Calculated properties

When PbFCl-type CaFCl is calculated with DFT (PBEsol), the density is 3.135 g/cm3, the mean nearest-neighbour distance is 2.535 Å, the a-axis lattice constant is 3.852 Å, the lattice constant c is 6.751 Å and the ⟨d_NN⟩ (Ca site, 4-fold coordination) is 2.336 Å. Experimentally, it has a = 3.89, c = 6.81 Å (rorisite). We ran DFT-LDA on tungsten monocarbide (WC) in F-43m and found that its density is 12.96 g/cm3, its mean nearest-neighbour distance is 2.012 Å, its a-axis lattice constant is 4.647 Å and its ⟨d_NN⟩ (W site, 4-fold coordination) is 2.012 Å. In the lab, WC (P-6m2) shows a density of 15.6 g/cm³ (ceramic, hot-pressed). We ran PBE+D3(BJ) on Janus SnSSe in P3m1 and found that its density is 5.316 g/cm3, its mean nearest-neighbour distance is 2.640 Å, its a-axis lattice constant is 3.748 Å, its lattice constant c is 5.897 Å and its ⟨d_NN⟩ (Sn site, 6-fold coordination) is 2.654 Å. We ran DFT (PBEsol) on PdIrCoRuSi8 in Pmm2 and found that its density is 6.532 g/cm3, its mean nearest-neighbour distance is 2.360 Å, its a-axis lattice constant is 3.839 Å, its cell length b is 5.946 Å, its lattice constant c is 7.611 Å and its ⟨d_NN⟩ (Pd site, 8-fold coordination) is 2.504 Å. When TlCsBr3 in Pm-3m (+1.5% uniaxial strain along [110]) is calculated with DFT (PBE), the density is 4.705 g/cm3, the mean nearest-neighbour distance is 3.176 Å, the shortest bond length from Cs to its first coordination sphere is 4.124 Å, the maximum distance from Cs to its first-shell neighbors is 4.216 Å and the mean transverse normal strain is -0.513 %. We ran DFT (PBEsol) on Heusler AlFe2Mn in Fm-3m (+1.6% uniaxial strain along [110]) (remark: not the ground state) and found that its density is 7.254 g/cm3, its mean nearest-neighbour distance is 2.419 Å, its shortest bond length from Mn to its first coordination sphere is 2.418 Å, its maximum distance from Mn to its first-shell neighbors is 2.447 Å and its mean transverse normal strain is -0.340 %. We ran DFT (PBE) on ordered Mg0.5Zn0.5Te in P3m1 and found that its density is 4.478 g/cm3, its mean nearest-neighbour distance is 2.728 Å, its a-axis lattice constant is 4.470 Å, its lattice constant c is 22.17 Å and its ⟨d_NN⟩ (Te site, 4-fold coordination) is 2.750 Å. We ran DFT (PBE) on MnVO3 in R-3 and found that its density is 4.955 g/cm3, its mean nearest-neighbour distance is 1.916 Å, its a-axis lattice constant is 5.020 Å, its lattice constant c is 14.18 Å and its ⟨d_NN⟩ (V site, 6-fold coordination) is 1.968 Å. We ran DFT (PBEsol) on YSi2 in P6/mmm and found that its density is 4.315 g/cm3, its mean nearest-neighbour distance is 2.584 Å, its a-axis lattice constant is 4.072 Å, its lattice constant c is 3.887 Å and its ⟨d_NN⟩ (Y site, 12-fold coordination) is 3.050 Å. In the lab, it shows a density of 4.265 g/cm³ (hexagonal, X-ray) and a = 3.83, c = 4.14 Å (diffraction). When ordered ZrGe0.5Si0.5O4 in I-4 is calculated with DFT (PBE), the density is 5.459 g/cm3, the mean nearest-neighbour distance is 1.801 Å, the a-axis lattice constant is 4.844 Å, the lattice constant c is 10.66 Å and the ⟨d_NN⟩ (Zr site, 8-fold coordination) is 2.226 Å. We ran r2SCAN+rVV10 on W2S3Te in P3m1 and found that its density is 8.275 g/cm3, its mean nearest-neighbour distance is 2.468 Å, its a-axis lattice constant is 3.258 Å, its lattice constant c is 12.91 Å and its ⟨d_NN⟩ (W site, 6-fold coordination) is 2.492 Å. When RhTe in Fm-3m is calculated with DFT (PBEsol), the density is 9.770 g/cm3, the mean nearest-neighbour distance is 2.696 Å, the a-axis lattice constant is 5.391 Å and the shortest Rh nearest-neighbor distance is 2.696 Å. When B2 ZnTi in Pm-3m is calculated with DFT (PBE), the density is 6.034 g/cm3, the mean nearest-neighbour distance is 2.725 Å, the a-axis lattice constant is 3.147 Å and the ⟨d_NN⟩ (Ti site, 8-fold coordination) is 2.725 Å. Measurements on ZnTi (Pm-3m) find a = 3.146 Å (B2 (CsCl type)). When potassium fluoride (KF) in Fm-3m is calculated with DFT (PBEsol), the density is 2.565 g/cm3, the mean nearest-neighbour distance is 2.659 Å, the a-axis lattice constant is 5.318 Å and the ⟨d_NN⟩ (K site, 6-fold coordination) is 2.659 Å. Experiment gives it a density of 2.48 g/cm³ (carobbiite) and a = 5.35 Å (rock-salt, 298 K). We ran DFT (PBE) on Hg2SeTe in R3m and found that its density is 7.457 g/cm3, its mean nearest-neighbour distance is 2.756 Å, its a-axis lattice constant is 4.577 Å and its ⟨d_NN⟩ (Hg site, 4-fold coordination) is 2.802 Å. When ordered SrZr0.5Ti0.5O3 in Pmm2 is calculated with DFT (PBE), the density is 5.004 g/cm3, the mean nearest-neighbour distance is 2.087 Å, the a-axis lattice constant is 4.053 Å, the cell length b is 8.021 Å, the lattice constant c is 4.189 Å and the ⟨d_NN⟩ (Sr site, 12-fold coordination) is 2.901 Å.